First-principles data

tetragonal barium peroxide (space group I4/mmm), uniaxially strained by +0.75% along [110]; DFT-HSE06; cell parameter a: 3.814 Å; ρ: 5.645 g/cc; mean nearest-neighbour distance: 1.876 Å; minimum distance from O to its nearest neighbors: 1.468 Å; maximum first-shell O–neighbour separation r_max: 1.468 Å; average lateral strain: -0.176 %; vs experiment: unstrained BaO2 (tetragonal, I4/mmm): a = 5.351 Å, density = 5.43 g/cm³
MgRh₂NiC (space group P4/mmm), ε_biax = -1.6% in the (110) plane; DFT-r2SCAN; cell parameter a: 4.040 Å; lattice constant c: 3.703 Å; ρ: 8.267 g/cc; mean nearest-neighbour distance: 2.097 Å; minimum distance from Mg to its nearest neighbors: 2.740 Å; maximum first-shell Mg–neighbour separation r_max: 2.899 Å
CdSnSiO₅ (space group C2/c), uniaxially strained by -0.8% along [001]; DFT-r2SCAN; cell parameter a: 6.746 Å; lattice parameter b: 8.733 Å; lattice constant c: 7.212 Å; ρ: 5.806 g/cc; mean nearest-neighbour distance: 1.784 Å; minimum distance from Cd to its nearest neighbors: 2.138 Å
SnGeSTe (space group Pm), ε_biax = +1% in the (100) plane; DFT-PBEsol; cell parameter a: 4.525 Å; lattice parameter b: 4.107 Å; lattice constant c: 5.906 Å; ρ: 5.322 g/cc; mean nearest-neighbour distance: 2.674 Å; minimum distance from Sn to its nearest neighbors: 2.683 Å
arsenic(III) selenide (space group P3̄m1); r²SCAN+D3(BJ); cell parameter a: 3.756 Å; lattice constant c: 9.500 Å; ρ: 5.533 g/cc; mean nearest-neighbour distance: 2.648 Å; vs experiment: As2Se3 (amorphous, glass): density = 4.64 g/cm³
FeC₂N₂S₂ (space group C2/m), uniaxially strained by +0.75% along [100]; r²SCAN+rVV10 (remark: not the ground state); cell parameter a: 10.62 Å; lattice parameter b: 3.679 Å; lattice constant c: 6.093 Å; ρ: 2.473 g/cc; mean nearest-neighbour distance: 1.423 Å; minimum distance from S to its nearest neighbors: 1.643 Å; vs experiment: FeC2N2S2 (C2/m): a = 10.63, b = 3.742, c = 6.168 Å (10 K, neutron powder diffraction, on the paper's own axes)
NaAg3ZrTe4 (space group P-43m); DFT-r2SCAN; cell parameter a: 6.655 Å; ρ: 5.342 g/cc; mean nearest-neighbour distance: 2.810 Å
PbBrI (space group R3̄m), pressurized to 3 GPa; HSE06+D3; cell parameter a: 4.368 Å; lattice constant c: 37.71 Å; ρ: 6.620 g/cc; mean nearest-neighbour distance: 3.081 Å; minimum distance from I to its nearest neighbors: 3.165 Å; maximum first-shell I–neighbour separation r_max: 3.165 Å
Mg₂HgZn₅Se₈ (space group P3m1); DFT-HSE06; cell parameter a: 4.110 Å; lattice constant c: 27.02 Å; ρ: 5.075 g/cc; mean nearest-neighbour distance: 2.499 Å; minimum distance from Hg to its nearest neighbors: 2.626 Å; maximum first-shell Hg–neighbour separation r_max: 2.636 Å
IrAlO₄ (space group I4₁md); DFT-r2SCAN; cell parameter a: 6.255 Å; lattice constant c: 5.965 Å; ρ: 8.058 g/cc; mean nearest-neighbour distance: 1.885 Å
Sn₆SiC (space group P3m1), ε_biax = +1.5% in the (0001) plane; DFT-r2SCAN; cell parameter a: 4.344 Å; lattice constant c: 14.19 Å; ρ: 5.389 g/cc; mean nearest-neighbour distance: 2.538 Å; minimum distance from C to its nearest neighbors: 2.188 Å; maximum first-shell C–neighbour separation r_max: 2.188 Å
HfMoSn₂S₈ (space group C2/m); DFT-r2SCAN; cell parameter a: 12.61 Å; lattice parameter b: 7.420 Å; lattice constant c: 7.088 Å; ρ: 4.600 g/cc; mean nearest-neighbour distance: 2.485 Å; lattice angle β of the conventional cell: 123.2 degrees
Pb₅SnS₅Se (space group P3m1); DFT-r2SCAN; cell parameter a: 4.229 Å; lattice constant c: 20.74 Å; ρ: 7.208 g/cc; mean nearest-neighbour distance: 2.968 Å; minimum distance from Se to its nearest neighbors: 3.017 Å; maximum first-shell Se–neighbour separation r_max: 3.055 Å
RuGe₂ (space group C2/m), uniaxially strained by +0.5% along [100]; DFT-r2SCAN; cell parameter a: 9.044 Å; lattice parameter b: 3.087 Å; lattice constant c: 7.684 Å; ρ: 8.738 g/cc; mean nearest-neighbour distance: 2.494 Å; minimum distance from Ge to its nearest neighbors: 2.418 Å
HfGaS (space group P4/nmm); DFT-r2SCAN; cell parameter a: 3.560 Å; lattice constant c: 8.230 Å; ρ: 8.924 g/cc; mean nearest-neighbour distance: 2.605 Å
Mg₃RhGa₂ (space group Immm); DFT-r2SCAN; cell parameter a: 3.265 Å; lattice parameter b: 4.369 Å; lattice constant c: 15.02 Å; ρ: 4.888 g/cc; mean nearest-neighbour distance: 2.646 Å; minimum distance from Rh to its nearest neighbors: 2.524 Å